GGA-PBEsol run on LaNaO2 [#141] finished: V/N = 16 Å³/atom
r2SCAN meta-GGA run on Zn4Cd4Se3Te5 [#6] finished: V/N = 29 Å³/atom
rVV10 run on GaAsP2Se6 [#146] finished: V/N = 26 Å³/atom
GGA-PBEsol run on inverse perovskite Ba3PbO [Pm-3m] finished: V/N = 32 Å³/atom; vs experimental value: volume = 32.54 Å³/atom (diffraction)